First-principles data

crystal	space group	system	method	remark	result	observed
molybdenum manganese boride Mo2MnB2	P4/mbm	-	DFT (r2SCAN)	-	bulk modulus 276 GPa	-
InSb2Se	P-1	(20-1) surface	r2SCAN+rVV10	-	ionization potential 4.92 eV	-
lithium magnesium gallium telluride LiMg2GaTe4	I-42m	-	DD-r2SCANH with spin-orbit coupling	-	excess of the least direct gap over the band gap by DD-r2SCANH 0.29 eV	-
LuTiO3Br	C2/m	-	DD-r2SCANH with spin-orbit coupling	-	computed band gap 4.76 eV	-
Ga11Si36C36BiN12	Cm	-	hybrid DFT (HSE06)	-	computed band gap with spin-orbit coupling 1.71 eV	-
Gd-Rh-Pb compound Gd2Rh2Pb	Cmmm	-	r2SCAN+rVV10	-	bulk modulus 92 GPa	-
manganese iron boride MnFeB	C2/m	(110) facet	DFT (r2SCAN)	-	surface energy 2.38 J/m²	-
La3AsS6	Cmc21	-	DFT (r2SCAN)	-	bulk modulus 46 GPa	-
fluorite-type PtSn2	Fm-3m	(110) surface	DFT (LDA)	-	surface energy 0.81 J/m²	-
Fe3Pd13	Amm2	-	DFT (r2SCAN)	-	volume 14.6 Å³ per atom	-
zirconium oxide Zr6O	P-31m	(20-21) facet	DFT (r2SCAN)	-	surface energy 1.94 J/m²	-
Ti3P-type La3Ge	-	-	DFT (r2SCAN)	-	volume 32.3 Å³ per atom	-
SrYSi4N7	P63mc	-	hybrid DFT (HSE06)	-	computed band gap 4.20 eV	-
Ti2GaN	P63/mmc	-	DFT (r2SCAN)	-	elongation of the equilibrium shape 1.41; flatness of the equilibrium shape 1; share of the equilibrium shape on its main form of face 45 %; mean surface energy of the equilibrium shape 2.01 J/m²; formation energy of a 5 nm particle -1.117 eV per atom; sphericity of the equilibrium shape 0.93	-
Mg2Cd2TeSe3	C2	Li(Mg)	the study of a defect (r2SCAN+rVV10, along one configuration coordinate)	-	defect's Huang-Rhys factor 21.2; room-temperature width of the acceptor's emission band 0.38 eV	-
CuBSeS	I212121	-	DFT (r2SCAN)	no self-trapped carrier was found	hole self-trapping energy 0.00 eV	-
La-Pt-Zn compound LaPt2Zn9	I41/amd	(110) facet	DFT (r2SCAN)	-	surface energy 1.15 J/m²	-
calcium magnesium nitride CaMg2N2	P-3m1	-	DFT (r2SCAN)	-	density 2.96 g/cm³; energy above competing phases -48 meV/atom; cohesive energy 4.00 eV/atom	-
(100)-oriented CoSb2-type RhP2 surface	-	-	DFT (r2SCAN)	-	ionization potential 5.42 eV	-
Na2CuAs	Cmcm	-	DFT (PBEsol)	-	energy of formation -0.34 eV per atom	-
orthorhombic CaTiO3	-	-	PBE0	-	volume 11.1 Å³ per atom	volume 11.17 Å³/atom (298 K, diffraction)
scandium zirconium selenide ScZr4Se8	R-3m	-	DFT (r2SCAN)	-	energy of formation -1.66 eV per atom	-
Mg-Ni compound Mg6Ni	P-1	(122) facet, nonmagnetic calculation	DFT (r2SCAN)	-	work function 3.87 eV	-
manganese carbide Mn4C	Pm-3m	-	DFT (r2SCAN)	-	density 6.02 g/cm³; energy above competing phases -29 meV/atom; cohesive energy 4.18 eV/atom; states at Fermi level 0.42 per eV per atom	-